Simulation summary

compound, space group, experiment, method, volume [Å³ per atom]
technetium rhodium silicide (Tc2RhSi2), "I4/mmm, no. 139", -, GGA-PBEsol, 13
β2-ThNa2F6, -, -, r2SCAN meta-GGA, 13
barium tin antimonide (Ba2SnSb2), "Immm, no. 71", -, r2SCAN+rVV10, 36
Ge2TeSe, R3m, -, r2SCAN+rVV10, 26
sodium lanthanum sulfide (NaLa3S4), "Pm-3m, no. 221", -, r2SCAN+rVV10, 25
Cs2Se3S2, "Cm, no. 8", -, r2SCAN+rVV10, 32
SrB2F8, "I4/m, no. 87", "SrB2F8 (Pbca): volume = 14.03 Å³/atom (296 K, diffraction)", r2SCAN meta-GGA, 16
magnesium aluminum selenide (MgAl2Se4), "R-3m, no. 166", -, HSE06+D3, 23
Hg3W7P2S12, P-6, -, HSE06 hybrid DFT, 34
cesium potassium phosphide (CsK2P), "Fm-3m, no. 225", -, r2SCAN+rVV10, 32
iridium copper boride (Ir4CuB2), "Immm, no. 71", -, r2SCAN meta-GGA, 12
Ba2PI, "R-3m, no. 166", -, r2SCAN+rVV10, 40
rhodium copper hydride (RhCuH2), "P3m1, no. 156", -, r2SCAN meta-GGA, 8
tantalum hydride (TaH2), "R3m, no. 160", -, r2SCAN meta-GGA, 8
potassium sodium chloride (K7Na3Cl10), "R-3m, no. 166", -, r2SCAN meta-GGA, 28
potassium silver niobium oxide (KAg3Nb4O12), "Pm, no. 6", -, r2SCAN meta-GGA, 12